Simulation summary

DFT-PBEsol run on gray tin (elemental tin) finished: lattice constant a = 6.529 Å, density = 5.667 g/cm3, average distance from each atom to its closest neighbor = 2.827 Å, d_min (non-H atoms only) = 2.827 Å [observed: a = 6.48 Å (α), density = 5.75 g/cm³ (gray tin)]
HSE06@PBE run on Zn2SSe [R3m] finished: calculated band-gap energy = 2.38 eV
DFT-PBE run on Nb3Sb [Pm-3n] finished: DOS near EF (about ±0.4 eV) = 0.609 states/eV per atom, arithmetic mean of the Voigt and Reuss shear moduli = 82.48 GPa, Young's modulus (Voigt–Reuss–Hill average) = 213.4 GPa, stiffness matrix element C11 = 312.6 GPa, stiffness matrix element C12 = 102.1 GPa, stiffness matrix element C44 = 70.01 GPa
DFT-PBEsol run on CrB-type YbSi [Cmcm], (001) surface, 3.8 Å film (remark: doubtful) finished: DOS near EF (about ±0.2 eV) = 1.219 states/eV per atom
PBE+D3(BJ) run on HfZr2TaS8 [P2], two-dimensional crystal, 1L finished: average distance from each atom to its closest neighbor = 2.501 Å, out-of-plane distance between the outermost atoms = 3.014 Å, lattice constant a = 6.155 Å, unit-cell parameter b = 7.102 Å
PBE+D3 run on LiCuAgTeS3I [P1] finished: harmonic mean of the directional hole effective masses = 0.658 m0
DFT (LDA) run on cerium monotelluride (CeTe) [Pm-3m], (110)-oriented surface, 8.0-Å-thick slab finished: average distance from each atom to its closest neighbor = 3.192 Å, slab thickness between the outermost nuclei = 5.503 Å, minimum distance between any two atoms = 3.124 Å
DFT-PBEsol run on Ni4GeSi3 [R3] finished: DOS near EF (about ±0.4 eV) = 0.387 states/eV per atom
r2SCAN+rVV10 run on TiNbC2 [R-3m], B substituting for C, 1 in 14 finished: DOS near EF (about ±0.4 eV) = 0.294 states/eV per atom
PBE+D3(BJ) run on 1T-niobium(IV) selenide, two-dimensional crystal, 3 ML finished: cleaving energy = 0.63 J m⁻²
DFT-PBE run on orthorhombic LaBCO finished: lattice constant a = 3.912 Å, unit-cell parameter b = 3.985 Å, lattice parameter c = 11.92 Å [observed: a = 3.923, c = 11.782 Å (La-123 structure, X-ray diffraction, on the paper's own axes)]
DFT-PBEsol run on iron monoboride (FeB) [Pnma], (001)-oriented surface, 5.9-Å-thick slab finished: E_surf = 3.28 J m⁻²
PBE+D3(BJ) run on Ga4TeSe2S [P3m1], neutral point defect Se_{Te}, supercell of 32 atoms finished: average outward movement of the atoms coordinating the defect site = -0.045 Å, maximum host-atom displacement = 0.045 Å
DFT-PBE run on W3MoSe8 [Pmm2], point defect S_{Se} (site 3 of 4), on 1 of 16 sublattice sites finished: calculated largest Eg near the Fermi energy = 0.818 eV, calculated gap between the highest occupied and lowest unoccupied levels = 0.818 eV
TPSS run on Ti2CrN3 [C2/m] finished: magnetization M = 0.31 Bohr magnetons per atom
WC run on hafnium dioxide (HfO2) [P4_2/nmc], (100)-oriented surface, 7.2-Å-thick slab finished: ionization potential = 5.80 eV
HSE06@PBE run on SnSeS(110) surface [Imma], 13.3-Å-thick slab finished: ionization potential = 6.36 eV
DFT-PBEsol run on Sr4Au4AsPBi2 [Imm2] finished: P–neighbour distance averaged over the 3 closest atoms = 2.599 Å
DFT-PBEsol run on Hf6FeGa2 [P-62m], neutral point defect Fe_{Hf} (13-fold site), 27-atom host supercell, chemical potentials taken from the elemental phases finished: E_form = 1.38 eV
DFT (LDA) run on ZrAg5Sn2 [Pmm2], point defect Cd_{Sn} (site 1 of 2), on 1 of 8 sublattice sites finished: DOS near EF (about ±0.4 eV) = 0.435 states/eV per atom
PET-OMat-S (machine-learned potential) run on SnGe7 [P3m1], neutral point defect V_{Ge} (site 6 of 7), Sn-rich limit, 32-atom supercell finished: E_form = 2.40 eV
DFT (LDA) run on molybdenum monocarbide (MoC), film with its surfaces parallel to the (10-10) planes, thickness of about 10 Å, with substitution of the outermost C by As finished: work function φ = 5.20 eV
DFT-PBE run on orthorhombic tridymite (silicon(IV) oxide) [C222_1] finished: calculated Eg (direct) = 5.541 eV [observed: SiO2 (P42/mnm): optical gap = 8.75 eV (single crystal, 290 K, optical absorption threshold)]
rev-vdW-DF2 run on WMoO6 [Pm] finished: calculated Eg (direct) = 2.302 eV